- tetragonal MoWO6 (No. 123): LDA (remark: without LO-TO splitting) highest optical phonon frequency at Γ 1033 cm^-1
- SiO2 (P6222): r²SCAN (remark: doubtful: it includes the strain energy of another functional's geometry) E_f -3.04 eV per atom; vs measured: SiO2 (α-tridymite): formation enthalpy -909.06 kJ/mol, or -3.1406 eV/atom (298 K)
- rhombohedral Pb7Si3 (No. 160): GGA-PBEsol E_f 0.42 eV per atom
- InAuSb2 (R3m): GGA-PBE DOS within ~0.2 eV of E_F 0.660 states/eV per atom, mean carrier speed at the Fermi energy 5.732 10⁵ m/s
- rhombohedral Mg2TiGeO6 (No. 146): MACE-MPA-0+D3(BJ) (machine-learned potential) mean atomic volume 10.1 Å3/atom
- orthorhombic CdHgZnS3 (No. 44): Stillinger-Weber (force field) mean atomic volume 23.1 Å3/atom
- rhombohedral Sr3LaSi8 (No. 155): GGA-PBE mean atomic volume 23.3 Å3/atom
- trigonal HfSn2O6 (No. 164): LDA (remark: doubtful: it includes the strain energy of another functional's geometry) E_f -2.52 eV per atom
- tetragonal MgCu4O5 (No. 82): GGA-PBEsol E_f -0.89 eV per atom
- ZnSnBr6, two-dimensional structure: GGA-PBEsol unit-cell edge length a 6.570 Å, mean NN distance 2.603 Å, geometric thickness (center to center of the outermost atoms) 3.022 Å, minimum first-shell coordination distance d_min of Sn 2.624 Å, longest Sn–X distance (X = first-shell neighbor) 2.624 Å
- orthorhombic W2Se3Te (No. 44), -1% (010) biaxial strain: PBE+D3(BJ) (remark: doubtful) effective mass of electrons 0.41 m0
- rhombohedral TaTiSi2 (No. 166), -1% (0001) biaxial strain: GGA-PBE DOS within ~0.2 eV of E_F 0.588 states/eV per atom, mean carrier speed at the Fermi energy 4.113 10⁵ m/s
- hcp copper (No. 194): GGA-PBE mean atomic volume 11.9 Å3/atom; vs measured: Cu (Fm-3m): volume 11.60 Å³/atom (diffraction)
- monoclinic Al6AsP2Sb3 (No. 8), uniaxial strain ∥ [001]: -0.8%: PET-OMAD-S (machine-learned potential) strain-induced change in total energy 0.400 meV per atom, uniaxial stress (tension positive) -0.656 GPa
- Na3NiSb2 (Ibam): GGA-PBE unit-cell edge length a 9.003 Å, cell parameter along the b axis 11.80 Å, lattice constant c 6.248 Å
- orthorhombic Sc3InAlN5 (No. 44), -0.75% (001) biaxial strain: PET-OMat-S (machine-learned potential) mean atomic volume 11.1 Å3/atom
- hexagonal W2MoNbS8 (No. 187): GFN1-xTB (tight binding) second-order elastic constant C33 88.24 GPa, second-order elastic constant C44 7.11 GPa
- cubic Mg3SnO (No. 221): GGA-PBEsol crystallographic density D_x 4.210 g/cc, mean NN distance 2.351 Å, unit-cell edge length a 4.343 Å, mean distance d_avg of the 2 nearest atoms from the Mg site 2.171 Å
- triclinic SnSiGe2O8 (No. 2), +1% (001) biaxial strain: GGA-PBE hole effective mass (harmonic mean over directions) 1.437 m0, strain-induced change in total energy 2.072 meV per atom, average of the two in-plane principal stresses (tension taken as positive) 3.523 GPa
- HfSiO4 (Cmmm): MACE-MPA-0 (machine-learned potential) Voigt–Reuss–Hill shear modulus 129.8 GPa, Hill-averaged Young's modulus 327.8 GPa, Hill-averaged Poisson ratio 0.263, isotropic aggregate V_P 7.408 km s⁻¹, transverse elastic wave velocity in the polycrystal 4.202 km s⁻¹, θ_D from the mean sound velocity 641.7 K; vs measured: HfSiO4 (I41/amd): Young's modulus 297 GPa (powder, nanoindentation)
- tetragonal TiNbCo6 (No. 123), +1.5% (001) biaxial strain: LAK DOS within ~0.2 eV of E_F 0.614 states/eV per atom
- monoclinic MgCd2ZnO4 (No. 6), [100]–[010] shear strain: +1.8%: MACE-MPA-0 (machine-learned potential) strain-induced change in total energy 0.375 meV per atom, shear stress component 0.462 GPa
- orthorhombic BaSrZr2O6 (No. 38): GGA-PBEsol E_f -3.37 eV per atom
- rock-salt copper(I) chloride: PBE+U calculated band gap 1.96 eV; vs measured: CuCl (F-43m): band gap 3.3 eV (approximate)